Computed values

r2SCAN+U and HSE06 run on Cr₂MnCoO₆ (#146) finished: static relative permittivity = 12.3
DFT (r2SCAN) run on Sn₇TiO₁₆ (#71) finished: static relative permittivity = 15.7
r2SCAN and HSE06 run on Cu₂VO₇P (#8) finished: static relative permittivity = 8.2
DFT (r2SCAN) run on BaAl2O4 (P6322) finished: static relative permittivity = 12.6
DFT (r2SCAN) run on ZnCa₂AsN (#11) finished: static relative permittivity = 16.7
DFT (r2SCAN) run on NaAgN₂O₄ (#43) finished: static relative permittivity = 6.3; vs experimental value: NaAgN2O4 (phase not stated): static permittivity 4.5 (298 K, at 9.4 GHz)
r2SCAN and r2SCAN+rVV10 run on tetradymite (Bi₂Te₂S) (#166) finished: static relative permittivity = 60.0
DFT (r2SCAN) run on SnCo₄Se₈ (#216) finished: static relative permittivity = 18.4
PBEsol+U run on Cr₂MgO₄ (#227) finished: static relative permittivity = 9.3; vs experimental value: static permittivity 10 (spinel)
DFT (r2SCAN) run on monoclinic WNb₁₂O₃₃ finished: static relative permittivity = 43.4
r2SCAN and r2SCAN+rVV10 run on tribasic lead sulfate (Pb₄O₈SH₂) finished: static relative permittivity = 15.9
DFT (r2SCAN) run on Mo₄TbNa₅O₁₆ (#88) finished: static relative permittivity = 7.6
PBEsol+U run on perovskite TiYO₃ finished: static relative permittivity = 19.7; vs experimental value: static permittivity 13.7 (orthorhombic GdFeO3-type perovskite, single crystal, along c, 25 K, far-infrared spectroscopic ellipsometry)
DFT (r2SCAN) run on Nb₆Mg₃O₁₁ (#164) finished: static relative permittivity = 12.9
r2SCAN and r2SCAN+rVV10 run on HgAs₂ (#164) finished: static relative permittivity = 12.8
r2SCAN and r2SCAN+rVV10 run on BaP₃ (#14) finished: static relative permittivity = 15.1